A (110) slab of tetragonal WFe5Al4 in #123 (8.1 Å thick film) was studied in HSE12s, where its E_vac − EF equals 4.63 eV.
Within PET-MAD-S 1.6 (machine-learned potential), cubic Ti3Zn2N in #213 is found to have a B0 of 156 GPa.
Hf at the Sn position (Hf_Sn) in tetragonal Sn2TiO4 in #135 (1-in-8 replacement) was studied in DFT-LDA (remark: doubtful: the moment doesn't fit the electron count, so bands are partly filled on this k-mesh), where its net μ_spin per cell equals 0.537 μB and its maximum spin magnetic moment on a single atom equals 0.126 μB.
orthorhombic YScRhPd in #44 was studied in r2SCAN meta-GGA, where its B0 equals 118 GPa.
Within HSE06 hybrid DFT, orthorhombic Li2CuPS4 in #39 is found to have a theoretical E_gap of 3.28 eV.
Within DFT (PBEsol), tetragonal Yb4H4Br3Cl in #107 (remark: doubtful) is found to have an ε(0) of 10.2.
Within HISS, the (010) surface of YGe2NbO6 in Amm2 (6.2 Å film) is found to have an IP of 7.42 eV.
In experiments on Pt3Te4 (R-3m), a = 3.987, c = 35.361 Å (powder X-ray diffraction). mitrofanovite Pt3Te4 in #166 was studied in r2SCAN meta-GGA, where its length of lattice vector a equals 4.009 Å and its lattice constant c equals 36.90 Å.
Within r2SCAN meta-GGA, monoclinic NbMoAl6 in #12 is found to have a volume per atom of 15.4 Å³/atom.
Within HSE06 hybrid DFT, a neutral Ge-on-Au antisite defect (Ge_Au) (next to 1 Au and 2 Ge) in orthorhombic Ba2Au3Ge in #25 (supercell size: 24 atoms, reference: pure elements) (remark: doubtful: it includes the strain energy of another functional's geometry) is found to have a defect formation energy of 0.26 eV.
Within vdW-DF3-opt2, orthorhombic Ba3MgGe2 in #72 (remark: doubtful: it includes the strain energy of another functional's geometry) is found to have a ΔEf of -0.51 eV/atom.
hexagonal BaSr2Au6 in #191 was studied in DFT (PBEsol), where its ΔEf equals -0.66 eV/atom.
Within r2SCAN meta-GGA, AgZn2BO4 in I-42m is found to have a harmonic mean of the directional hole effective masses of 1.445 m₀.
Within r2SCAN+D3(BJ), monoclinic ordered ZnTe0.375Se0.625 in #8 is found to have a volume per atom of 24.8 Å³/atom.
A (11-20) slab of trigonal MgBeSe2 in #156 (7.8 Å thick film) was studied in DFT (PBEsol), where its theoretical Eg^dir equals 3.005 eV.
Within r2SCAN meta-GGA, In at the Au position (In_Au) (site 4 of 5) in tetragonal MgAu14Al in #123 (1-in-28 replacement) is found to have a length of lattice vector a of 5.889 Å, a lattice constant c of 8.032 Å, a mean distance between the dopant and its 12 nearest neighbours of 2.916 Å and a change in average atomic volume of 0.905 %.